Compound, Symmetry, Case, Functional, Volume [Å³/atom], experiment
orthorhombic AlInPAs, Pmm2, -, DFT (PBEsol), 24, -
orthorhombic lanthanum aluminate (LaAlO3), Imma, "biaxial ε_∥ = +2.4%, (001) plane", r²SCAN+D4, 11, unstrained LaAlO3 (Pm-3m): volume 11.11 Å³/atom (diffraction)
CsCl-type RuSi, Pm-3m, -, CHGNet 0.3.0 (machine-learned potential), 13, -
CuGaSTe, Pmm2, -, DFT (PBEsol), 22, -